Simulation summary

## monoclinic Rh₃Fe₄ (No. 12)
r2SCAN results
largest atomic moment: 3.18 μB
magnetisation: 1.93 T
size of the spin polarisation at Fermi level: 54 %
lead of parallel spins over the best other order: 97 meV per magnetic atom

## Fe2VAl (Fm-3m), (210) surface, no spin
r2SCAN+rVV10 results
surface energy: 3.97 J/m²

## orthorhombic Ba₃SbN (No. 62)
HSE06 results
calculated band gap: 0.59 eV

## ScZr3N4 (Pm-3m), (100) surface
the study of adsorption in BEEF-vdW (on RPBE's structures) results
spread of the adsorption energy of O over BEEF-vdW's ensemble: 0.38 eV

## Ho2CdSb4 (P-4m2)
r2SCAN+rVV10 results
bulk modulus: 63 GPa

## orthorhombic VKO₃ (No. 57)
DD-r2SCANH results
excess of the least direct gap over the band gap by DD-r2SCANH: 0.00 eV

## monoclinic ZrHf₃N (No. 8), (111) face
r2SCAN+rVV10 results
surface energy: 2.36 J/m²

## monoclinic Mo₂GdLiO₈ (No. 13), (100) face
r2SCAN results
remark: perhaps lowered by a distortion
surface energy: 0.53 J/m²

## TaPd7 (I4/mmm)
r2SCAN results
density: 12.73 g/cm³
energy above competing phases: 20 meV/atom
cohesive energy: 4.91 eV/atom
states at Fermi level: 0.33 per eV per atom

## tetragonal AlAu₄Cu₃ (No. 139), neutral copper vacancy defect (Vac_Cu), in the copper-rich limit
r2SCAN results
formation energy: 0.22 eV

## triclinic Mo₂Ag₂O₇ (No. 2)
HSE06 results
calculated least direct gap: 3.47 eV
calculated band gap with spin-orbit coupling: 3.40 eV
density: 5.47 g/cm³
energy above competing phases: 3 meV/atom
lab value: smallest direct gap 2.71 eV (diffuse reflectance), band gap 2.63 eV (diffuse reflectance)

## monoclinic K₃SiS₃ (No. 12)
r2SCAN results
formation energy: -1.34 eV per atom

## tetragonal Zn₅PtZr (No. 123), neutral zirconium vacancy defect (Vac_Zr), in the zirconium-rich limit
r2SCAN results
formation energy: 2.79 eV

## orthorhombic Sc₃CoO₇ (No. 38)
HSE06 results
calculated band gap: 1.07 eV

## WC-type ZrSe (No. 187)
r2SCAN results
elongation of the equilibrium shape: 1
flatness of the equilibrium shape: 1
share of the equilibrium shape on its main form of face: 49 %
mean surface energy of the equilibrium shape: 1.46 J/m²
formation energy of a 5 nm particle: -1.324 eV per atom
sphericity of the equilibrium shape: 0.96

## ZrTi5N2 (P3m1)
r2SCAN results
density: 5.16 g/cm³
energy above competing phases: 141 meV/atom
cohesive energy: 5.79 eV/atom
states at Fermi level: 0.93 per eV per atom